DFT results

When the yttrium scandium silver sulfide Y$_2$ScAg$_3$S$_6$ (No. 157) is calculated with r²SCAN, the mean atomic volume is 22.5 Å³ per atom.
We ran r²SCAN+rVV10 on SrScCuTe3 (P21/m) and found that its mean atomic volume is 28.5 Å³ per atom.
We ran rev-vdW-DF2 on CuCN2 (Cmcm) and found that its mean atomic volume is 10.8 Å³ per atom. In the lab, it shows a volume of 10.86 Å³/atom (diffraction).
We ran r²SCAN+rVV10 on intermetallic Sc$_2$FePt (No. 123) and found that its mean atomic volume is 16.0 Å³ per atom.
We ran PBEsol on CsPdO$_6$I (No. 149) and found that its mean atomic volume is 17.4 Å³ per atom.
We ran rVV10 on Mo5S6Se4 (Cm) and found that its mean atomic volume is 19.7 Å³ per atom.
We ran PET-OMat-S (machine-learned potential) on Fe8Pt (I4/mmm) and found that its mean atomic volume is 12.3 Å³ per atom.
We ran rSCAN on arsenopyrite-type RhP2 (P21/c) and found that its mean atomic volume is 15.2 Å³ per atom.
We ran PBEsol on CrFe2Al (F-43m) (remark: doubtful) and found that its mean atomic volume is 11.5 Å³ per atom.
We ran PBEsol on intermetallic PdNiAgIn$_2$ (No. 156) and found that its mean atomic volume is 17.7 Å³ per atom.
We ran HSE06 on Ti$_6$C$_2$N (No. 136) and found that its mean atomic volume is 12.6 Å³ per atom.
When the indium bismuth sulfide In$_3$Bi$_3$S$_8$ (No. 166) is calculated with r²SCAN, the mean atomic volume is 26.9 Å³ per atom.
We ran rVV10 on Sn4PtS8Se2 (Cm) and found that its mean atomic volume is 23.6 Å³ per atom.
When lanthanum cobalt oxide (No. 62) is calculated with PBEsol, the mean atomic volume is 10.8 Å³ per atom. As measured, LaCoO3 (Pm-3m) has a volume of 11.15 Å³/atom (diffraction).
We ran HSE06 on CsKSSe (P3m1) and found that its mean atomic volume is 38.7 Å³ per atom.
We ran PET-MAD-S 1.6 (machine-learned potential) on Mg5Se4Te (I-4m2) and found that its mean atomic volume is 27.7 Å³ per atom.
We ran HSE06 on intermetallic Sr$_3$Pd$_3$Ga$_2$Sn (No. 38) (remark: doubtful: the cells may differ in a second way, such as a distortion that only some of them made, so their differences needn't come from the stated change) and found that its mean atomic volume is 23.9 Å³ per atom.
We ran r²SCAN on the mercury gallium selenide HgGa$_2$Se$_2$ (No. 12) and found that its mean atomic volume is 27.7 Å³ per atom.
When intermetallic Ti$_5$Rh$_4$Pt (No. 123) is calculated with PBEsol, the mean atomic volume is 14.6 Å³ per atom.
We ran BEEF-vdW on Zr3N2 (Immm) and found that its mean atomic volume is 14.8 Å³ per atom.
We ran HSE06+D3(BJ) on Hf2Ta2TeSe (Imma) and found that its mean atomic volume is 20.1 Å³ per atom.
We ran MACE-MPA-0 (machine-learned potential) on intermetallic Hf$_3$ZrIn$_3$ (No. 176) and found that its mean atomic volume is 22.2 Å³ per atom.
We ran r²SCAN on NaSr$_3$Sb$_2$H (No. 71) and found that its mean atomic volume is 29.7 Å³ per atom.
When KO$_3$I (No. 11) is calculated with PET-MAD-S 1.6 (machine-learned potential), the mean atomic volume is 19.2 Å³ per atom. Measurements on KO3I (P1) find a volume of 17.78 Å³/atom (diffraction).